{"compound": "Pm-3m RuAl(111) on P63/mmc Na3As(0001)", "method": "r2SCAN+rVV10", "remark": "this method failed a lab check: work of separation", "work of separation [J/m²]": 1.73}
{"compound": "pyroxene-type BiGaO3(001) covered by half-Heusler LiZnP(110)", "method": "r2SCAN+rVV10", "work of separation [J/m²]": 1.04, "shortest distance across [Å]": 1.85, "interface dipole [eV]": -0.293}
{"compound": "ThCuAs2", "space_group": "P4/nmm", "method": "r²SCAN", "shear modulus [GPa]": 49, "Young's modulus [GPa]": 127}
{"compound": "cubic SrS(100) covered by zinc-blende AlSb(110)", "method": "r2SCAN+rVV10", "work of separation [J/m²]": 0.507, "shortest distance across [Å]": 2.37, "interface dipole [eV]": 1.78}
{"compound": "film of In(101) on baddeleyite-type HfO2(−111)", "method": "r2SCAN+rVV10 with HSE06 band edges", "electron barrier [eV]": 1.56}
{"compound": "cubic SrF2(111) covered by WC-type MoP(0001)", "method": "r2SCAN+rVV10", "shortest distance across [Å]": 2.32, "interface dipole [eV]": 1.68}
{"compound": "R-3m CuCrO2(01-12) on F-43m ZnSe(110)", "method": "r2SCAN+rVV10", "work of separation [J/m²]": 0.561, "shortest distance across [Å]": 2.08, "interface dipole [eV]": -0.347}
{"compound": "orthorhombic Bi2S3(100) covered by CsCl-type TbZn(110)", "method": "r2SCAN+rVV10", "remark": "this method failed a lab check: work of separation", "work of separation [J/m²]": 2.16}
{"compound": "hexagonal V2AlC(0001) covered by fcc Pt(111)", "method": "r2SCAN+rVV10", "work of separation [J/m²]": 6.85, "shortest distance across [Å]": 2.63, "contact potential [eV]": 0.826}
{"compound": "tetragonal SrCu2O2(100) covered by tetragonal BaCu2O2(100)", "method": "r2SCAN+rVV10", "work of separation [J/m²]": 1.70, "shortest distance across [Å]": 1.83, "interface dipole [eV]": -0.724}
{"compound": "grossite CaAl4O7(11-1) covered by ε-Cu15Si4(110)", "method": "r2SCAN+rVV10", "remark": "this method failed a lab check: work of separation", "work of separation [J/m²]": 1.41}
{"compound": "tetragonal InGaAs2(001) [zincblende (100)] covered by tetragonal SnO(001)", "method": "r2SCAN+rVV10", "work of separation [J/m²]": 0.277, "shortest distance across [Å]": 3.37, "interface dipole [eV]": -0.435}
{"compound": "film of Pb(111) on Ti-terminated PbTiO3(100)", "method": "r2SCAN+rVV10", "remark": "this method failed a lab check: a work of adhesion's change between two substrates", "work of separation [J/m²]": 0.570, "work of adhesion (at most twice the metal's surface energy) [J/m²]": 0.572, "contact angle [degrees]": 76.7}
{"compound": "β-NaN3(01-12) deposited on orthorhombic Ba2ZnSb2(011), coincidence cell 2", "method": "r2SCAN+rVV10 with HSE06 band edges", "valence offset (film less substrate) [eV]": -2.97, "conduction offset (film less substrate) [eV]": 1.65}
{"compound": "alpha-GaO(OH)", "space_group": "Pnma", "method": "r2SCAN+rVV10", "formation energy [eV/atom]": -1.78, "experimental value": "formation enthalpy -705.1 kJ/mol (powder, from solubility measurements and heat-capacity entropy)"}
{"compound": "AgTaO3/PbTiO3 interface, coherently strained to (001)-oriented PbTiO3", "method": "a dielectric-dependent hybrid+SOC", "remark": "this method failed a lab check: barrier for electrons", "electron barrier from the first layer into the second [eV]": -0.358}